Calculated properties

[G0W0@r²SCAN] cubic O3Sc2 (Ia-3), on the r2SCAN structure: calculated E_gap = 6.5 eV [expt.: band gap 5.7 eV]
[r²SCANh] GaTe2Tl (I4/mcm): calculated E_gap = 1.3 eV [expt.: band gap 0.84 eV (thermal gap from electrical transport)]
[HSE06] α-SSn (Pnma): calculated E_gap = 1.3 eV [expt.: band gap 1.08 eV (orthorhombic, single crystal, 300 K, indirect, optical absorption)]
[PBE] Re4Si7 (Cm): calculated E_gap = 0.0 eV [expt.: ReSi1.75 (alloy): band gap 0.16 eV (single crystal, thermal gap from resistivity slope above 300 K, current along a, intrinsic resistivity)]
[G0W0@PBE] CdGeLi2S4 (Pmn2_1), on the r2SCAN structure: calculated E_gap = 3.8 eV [expt.: band gap 3.1 eV]
[LDA] RbCu2VS4 (Ama2): calculated E_gap = 1.1 eV [expt.: band gap 1.45 eV (optical measurement)]
[HSE06+D3] brucite Mg(OH)2 (P-3m1): calculated E_gap = 6.6 eV
[B3LYP] C40 CrSi2 (P6_222): calculated E_gap = 1.7 eV [expt.: band gap 0.35 eV (C40, thermal gap, resistivity and Hall effect)]
[PBE0] karrooite (MgO5Ti2), on the r2SCAN structure: calculated E_gap = 5.2 eV [expt.: band gap 3.6 eV (298 K)]
[HISS] CsErZnSe3 (Cmcm), on the r2SCAN+rVV10 structure (remark: 4f levels left out): calculated E_gap = 3.4 eV [expt.: optical gap 2.56 eV (for the face normal to the 10.9 Å axis, at an unstated temperature, by optical absorption, on a single crystal)]
[PBE0] F2Pb (Fm-3m): calculated E_gap = 6.5 eV [expt.: band gap 5.84 eV (298 K, reflectance)]
[PBE0] HgIn2S4 thiospinel: calculated E_gap = 2.1 eV [expt.: band gap 2.0 eV (spinel, 300 K, direct, optical)]
[HSEsol] defect chalcopyrite In2Te4Zn: calculated E_gap = 1.7 eV [expt.: band gap 1.4 eV (indirect, photoconductivity)]
[PBE+D3] TeYb (Fm-3m): calculated E_gap = 0.0 eV [expt.: optical gap 1.8 eV (optical absorption)]
[r²SCAN+D4] magnetoplumbite-type BaFe12O19: calculated E_gap = 0.9 eV
[HISS] cubic spinel Ga2O4Zn, on the r2SCAN structure: calculated E_gap = 5.5 eV
[rVV10] F5Nb (C2/m): calculated E_gap = 4.8 eV
[B3LYP] columbite CaNb2O6: calculated E_gap = 5.7 eV
[r²SCAN0] AsCuPbS3 (Pmn2_1): calculated E_gap = 2.6 eV [expt.: band gap 1.31 eV (orthorhombic)]
[HSE06] Cs2Ge3Se8Zn (P2_12_12_1), on the r2SCAN+rVV10 structure: calculated E_gap = 2.3 eV [expt.: band gap 2.31 eV (orthorhombic)]
[PBEsol] spinel Sn3N4 (Fd-3m): calculated E_gap = 0.5 eV [expt.: band gap 1.6 eV (γ, spinel, direct, approximate)]
[revPBE+D3] Ag2CrO4 (Pnma) (remark: D3 may have made this false): calculated E_gap = 1.3 eV [expt.: band gap 1.75 eV (powder)]
[r²SCAN0] O4VY (I4_1/amd), on the r2SCAN structure: calculated E_gap = 5.5 eV [expt.: band gap 3.7 eV (phosphor host, Eu activated)]
[G0W0@r²SCAN+U] CdI2-type I2Mn, on the r2SCAN+U+rVV10 structure: calculated E_gap = 4.3 eV [expt.: I2Mn (P-3m1): band gap 4.4 eV (film, 1 layer, scanning tunnelling microscopy and spectroscopy)]
[r2SCAN] olivine Cd2GeO4: calculated E_gap = 1.8 eV [expt.: band gap 3.15 eV (indirect)]
[HSE06] rocksalt NSc (Fm-3m): calculated E_gap = 0.9 eV [expt.: band gap 1.2 eV (rock salt, ARPES)]
[LAK] C4CdK2N4 (Fd-3m): calculated E_gap = 6.4 eV
[r²SCANh] ISbSe (Pnma), on the r2SCAN+rVV10 structure: calculated E_gap = 2.1 eV [expt.: optical gap 1.63 eV (optical absorption)]
[DD-r²SCANH with spin-orbit coupling] GaP, on the r2SCAN structure: calculated E_gap = 2.3 eV [expt.: band gap 2.24 eV (p-type)]
[G0W0@r²SCAN, plus r²SCAN's shift by spin-orbit coupling] BrCsI2Pb (Pnma), on the r2SCAN+rVV10 structure: calculated E_gap = 2.2 eV
[r²SCANh] LiSrBO3 (P21/c): calculated E_gap = 6.0 eV [expt.: LiSrBO3 (P21/c): optical gap 5.81 eV (powder, sol-gel phosphor host, Gd-doped samples studied, diffuse reflectance)]
[PBEsol-1/2] I4STl6 (P4/mnc), on the r2SCAN+rVV10 structure: calculated E_gap = 2.8 eV [expt.: band gap 2.04 eV (direct)]